Calculated properties

We ran MACE-MPA-0+D3(BJ) (machine-learned potential) on HfSe$_2$ (Pca2$_1$, No. 29) and found that its cell volume per atom is 22.0 Å³ per atom.
When MgGa$_2$SnO$_6$ (R3, No. 146) is calculated with r2SCAN, the heat of formation is -2.21 eV/atom.
When HgSb$_2$SeSCl$_2$ (Cm, No. 8) (ε$_{biax}$ = -1% in the (100) plane) is calculated with evGW0@r2SCAN, the calculated direct gap E$_g$,dir is 2.412 eV.
We ran r2SCANh on Hf$_2$SnS$_5$Se (P3m1, No. 156) (under biaxial strain of +3% in the (0001) plane, other dimensions fixed) and found that its calculated E$_{gap}$ is 1.63 eV.
We ran r2SCAN on TaGeW$_2$Si$_2$ (Amm2, No. 38) (at a pressure of 5 GPa) and found that its cell volume per atom is 14.7 Å³ per atom.
When WSe$_2$ (R-3m, No. 166) is calculated with TASK, the N(E) within ~0.2 eV of E$_F$ is 0.343 states/eV per atom.
When unstrained TiGe2 (Fddd) is measured, the band gap is 0 eV (metallic, no gap). When C54 TiGe$_2$ (ε_[100] = +3%, uniaxial) is calculated with HSE06, the calculated E$_{gap}$ is 0.00 eV.
We ran r2SCAN on AgCuAl$_2$S$_4$ (I-42m, No. 121) (at a pressure of 15 GPa) and found that its cell volume per atom is 17.2 Å³ per atom.
We ran TASK on CO$_2$ phase III and found that its calculated direct gap E$_g$,dir is 9.513 eV.
When Rh4PdSi2 (R-3m) is calculated with MACE-MPA-0 (machine-learned potential), the heat of formation is -0.50 eV/atom.
We ran r2SCAN on AlGaO3 (C2/c) (+0.8% biaxial strain in the (001) plane) and found that its electron effective mass is 0.35 m0.
We ran HSE06 on NbAlF3 (Pm-3m) (on the lattice of NbGaF3) and found that its N(E) within ~0.2 eV of E$_F$ is 1.041 states/eV per atom.
When TiW$_2$O$_8$ (P-3m1, No. 164) (at the lattice parameters of ZrW$_2$O$_8$) is calculated with r2SCAN0, the calculated direct gap E$_g$,dir is 4.948 eV.
When Sr$_2$ScIn$_3$O$_8$ (R-3m, No. 166) (at the lattice parameters of Sr$_2$In$_3$GaO$_8$) is calculated with evGW0@r2SCAN, the calculated direct gap E$_g$,dir is 4.019 eV.
When GeBr$_4$ (I-42m, No. 121) (at a pressure of 3 GPa) is calculated with LDA (remark: doubtful), the electron effective mass is 0.89 m0.
As measured, LiAlSe2 (Pna21) has a band gap of 3.6 eV (powder, optical band gap). When monoclinic LiAlSe2 (No. 8) is calculated with HSE06, the calculated E$_{gap}$ is 1.73 eV.
We ran LDA on UIrSn2 (Immm) and found that its N(E) within ~0.4 eV of E$_F$ is 2.041 states/eV per atom, its spin polarization near E$_F$ is 76.37 % and its maximum local spin moment is 2.220 μ_B.
When TiRh$_4$Zn$_2$Ge (P4/mmm, No. 123) (P4/mmm configuration, 67% heteroatomic pairs) is calculated with HSE06 (remark: doubtful: it includes the strain energy of another functional's geometry), the energy per atom referenced to the P4/mmm-ordered phase with 100% unlike pairs is 14.21 meV per atom.
When Mg$_5$SnS$_4$Te$_2$ (P3m1, No. 156) is calculated with r2SCAN, the harmonic mean of the directional hole effective masses is 0.528 m0.
We ran MACE-MPA-0 (machine-learned potential) on CaPbTeO6 (P312) and found that its cell volume per atom is 14.6 Å³ per atom.
We ran DD-RSH-CAM on Mg$_4$Zn$_4$S$_7$Se (P3m1, No. 156) (ε$_{biax}$ = +3% in the (10-10) plane) and found that its calculated E$_{gap}$ is 3.34 eV.
We ran N12 on MnFeIn (Pnma, No. 62) and found that its net spin moment is 1.75 μB/atom.
We ran HLE17 on delafossite CuInO$_2$ and found that its calculated direct gap E$_g$,dir is 1.514 eV.
We ran HSE06 on Na$_2$ZrSeO$_6$ (R-3, No. 148) and found that its heat of formation is -1.88 eV/atom.
We ran r2SCAN+D3(BJ) on AuCuF$_6$ (R-3, No. 148) (remark: doubtful: it includes the strain energy of another functional's geometry) and found that its heat of formation is -1.24 eV/atom.
We ran r2SCAN on Ir$_3$Pd (Pmmn, No. 59) (at the lattice parameters of Co$_3$Pd) and found that its N(E) within ~0.2 eV of E$_F$ is 1.091 states/eV per atom, its polycrystalline shear modulus in the Voigt-Reuss-Hill approximation is 233.8 GPa, its E$_{VRH}$ is 637.2 GPa, its Poisson's ratio (Hill) is 0.363, its longitudinal acoustic velocity (polycrystalline average) is 6.745 km s⁻¹ and its shear sound speed (polycrystalline) is 3.131 km s⁻¹.
We ran r2SCAN+rVV10 on Sc$_6$SeTe$_8$ (P3m1, No. 156) (ε$_{biax}$ = +2% in the (0001) plane) and found that its lattice parameter a is 4.187 Å, its c is 29.93 Å, its calculated density is 5.003 g cm⁻³, its average nearest-neighbour interatomic distance is 2.867 Å, its shortest Sc nearest-neighbour distance is 2.668 Å and its distance from scandium to the furthest atom in its first coordination sphere is 3.071 Å.
Measurements on CuAlBr4 (P-42c) find an optical gap of 4.39 eV (powder, diffuse reflectance onset). We ran HSE06 on CuAlBr4 (I-4) and found that its calculated E$_{gap}$ is 4.18 eV.
We ran optPBE-vdW on GdPd$_2$Si$_2$ (I4/mmm, No. 139) (ε_[001] = -1.5%, uniaxial) and found that its net spin moment is 1.40 μB/atom.
When MoF$_6$ (P-31m, No. 162) (at a pressure of 1.5 GPa) is calculated with HSE06+D3, the calculated E$_{gap}$ is 5.98 eV.
When Cd$_3$STe$_2$ (Imm2, No. 44) (ε$_{biax}$ = -3% in the (001) plane) is calculated with DD-RSH-CAM, the calculated direct gap E$_g$,dir is 1.369 eV.
When PdCu$_4$Ag (F-43m, No. 216) is calculated with HSE06, the N(E) within ~0.2 eV of E$_F$ is 0.255 states/eV per atom.